formula  symmetry  system  functional  average volume per atom [Å³/atom]  observed
NiAs-type MgSe  P63/mmc  -  DFT (PBE)  20.9  -
Sn2Mg3S2  #166  -  DFT (r2SCAN)  22.8  -
AlAu2Ti  #225  -  DFT (PBEsol)  16.2  -
TiSi2C3  #119  +1% biaxial strain in the (001) plane  PET-OMat-S (machine-learned potential)  11.6  -
TiN  -  at 4.5 GPa  DFT (r2SCAN)  9.3  TiN (Fm-3m) at ambient pressure: volume = 9.49 Å³/atom (diffraction)
LiPN2  I-42d  at 20 GPa  PET-OMat-S (machine-learned potential)  8.4  LiPN2 (I-42d) at ambient pressure: volume = 9.31 Å³/atom (diffraction)
GaAlSb2  P-4m2  +2.4% biaxial strain in the (001) plane  DFT (PBEsol)  29.5  -
AuCu3-type In3Y  -  -  DFT (LDA)  23.0  volume = 24.33 Å³/atom (diffraction)